Within r2SCAN, beta-Mg₂Si is found to have a density of 2.011 g/cm³, a mean distance to the nearest neighbour of 2.740 Å, a lattice constant a of 6.328 Å and a mean distance from Si to its 8 nearest neighbours of 2.740 Å. When it is measured, the density is 1.94 g/cm³ (300 K) and a = 6.39 Å (β, cubic, precipitate phase in Al-Mg-Si alloys). Within PBEsol, LiCuF₂ [P6₃/mmc, no. 194] (remark: doubtful) is found to have a hole mass (harmonic mean over directions) of 4.591 m_e. CdAs₂ [I4₁22, no. 98] was studied in LAK (remark: doubtful: it includes the strain energy of another functional's geometry), where its formation energy equals -0.1 eV per atom. As measured, CdAs2 (I4122) has a formation enthalpy of -18 kJ/mol. ordered Mg₀.₂₅Cd₀.₂₅Hg₀.₅Te [Pc, no. 7] (2:2 superlattice) was studied in PBE, where its formation energy equals -0.4 eV per atom. A 2D slab of ordered GaSe₀.₅S₀.₅ was studied in PBE+D3(BJ) (remark: doubtful), where its electron affinity equals 3.7 eV. A sheet of PtSe2 (two layers, parallel, Se over Se) was studied in r²SCAN+rVV10, where its electron affinity equals 4.6 eV. BaSrZrSnO₆ [Pmmm, no. 47] (1:1 superlattice) was studied in PBE0@PBE, where its calculated band gap equals 5.7 eV. ordered Hf₀.₅Zr₀.₅SSe [Pm, no. 6] was studied in HSE06, where its calculated band gap equals 1.1 eV. NbAs [I4₁md, no. 109] was studied in r2SCAN, where its volume equals 18 Å³ per atom. Experiment gives it a volume of 17.39 Å³/atom (diffraction). Within LDA, MoSiC2 [P63mc] is found to have a volume of 11 Å³ per atom. TiNbTa₂Si₈ [C222, no. 21] (2:2 superlattice) was studied in PBE, where its mean distance from Nb to its 14 nearest neighbours equals 2.872 Å. Ti₂NbVSi₃Pd [Pmm2, no. 25] (1:1 superlattice) was studied in PBEsol, where its calculated band gap equals 0.0 eV. CoNiSi₄ [R3̄m, no. 166] was studied in LDA, where its density of states within about 0.4 eV of the Fermi level equals 0.179 states/eV per atom. Within TPSS, KGeSb [P6₃mc, no. 186] is found to have a hole mass (harmonic mean over directions) of 0.280 m_e. ordered Zr₀.₅Ti₀.₅Si₀.₅Ge₀.₅ [Pm, no. 6] (1:1 superlattice) was studied in r2SCAN, where its density of states within about 0.4 eV of the Fermi level equals 0.346 states/eV per atom. Within PBE+D3(BJ), GeSe₂ [P3̄m1, no. 164] is found to have a formation energy of -0.2 eV per atom. Experiment gives GeSe2 (phase not stated) a formation enthalpy of -93.2 kJ/mol (single crystal, 298.15 K, mean of two discrepant calorimetric methods, uncertainty 12 kJ/mol, fluorine combustion). Within vdW-DF2, a 2D slab of TiS₂ is found to have an electron affinity of 5.9 eV. Within PBE, GaP is found to have a bulk modulus of 77 GPa. As measured, it has a bulk modulus of 88 GPa (293 K). NbMoSe2S2 [Cm] (1 + 1 superlattice) was studied in GFN1-xTB (tight binding), where its volume equals 17 Å³ per atom. A sheet of Cr2Se2Te (two layers, turned 180°, Te over Cr) was studied in HSE06, where its net magnetic moment equals 1.2 μB per atom. Within PET-MAD-S 1.6+D3(BJ) (machine-learned potential), ordered Hg₀.₅Zn₀.₅S [P3m1, no. 156] is found to have a formation energy of -0.6 eV per atom. Within HSE06, Zn₃Cd₃S₂Se₂Te₂ [Pc, no. 7] (2:2 superlattice) is found to have a calculated band gap of 1.6 eV. Within PET-OMat-S (machine-learned potential), half-Heusler MgCuSb is found to have a volume of 20 Å³ per atom. Measurements on it find a volume of 19.55 Å³/atom (diffraction). A sheet of C (two layers, parallel, C over C) was studied in LDA, where its binding energy of the two layers equals 0.090 J/m². YAlSi [Cmcm, no. 63] was studied in PBE, where its calculated band gap equals 0.0 eV. Sn2GeSi [P-4m2] was studied in PBEsol, where its lattice constant a equals 4.278 Å, its lattice constant c equals 6.049 Å, its density equals 5.072 g/cm³, its mean distance to the nearest neighbour equals 2.612 Å and its mean distance from Sn to its 4 nearest neighbours equals 2.620 Å. LiCdB₂ [P6̄m2, no. 187] (1:1 superlattice) was studied in PBEsol, where its formation energy equals 0.2 eV per atom. MgFeS₂O₈ [Amm2, no. 38] (2:2 superlattice) was studied in PBE, where its density equals 3.208 g/cm³, its mean distance to the nearest neighbour equals 1.574 Å, its lattice constant a equals 13.32 Å, its lattice constant b equals 5.258 Å, its lattice constant c equals 8.053 Å and its mean distance from Fe to its 6 nearest neighbours equals 2.164 Å. Within HSE06@PBE, a 2D slab of ordered InSe₀.₅S₀.₅ (2L, parallel, top-layer Se over bottom-layer S) (remark: doubtful) is found to have an ionization potential of 6.6 eV. Within Stillinger-Weber (force field), ordered ZnSe₀.₅S₀.₅ [P3m1, no. 156] (4:4 superlattice) is found to have a volume of 21 Å³ per atom. FeCoPdNi [Pmmm, no. 47] was studied in PBEsol, where its formation energy equals 0.0 eV per atom. Within PBE, ordered Ga₀.₅Al₀.₅As₀.₇₅Sb₀.₂₅ [C2, no. 5] is found to have a calculated band gap of 0.9 eV.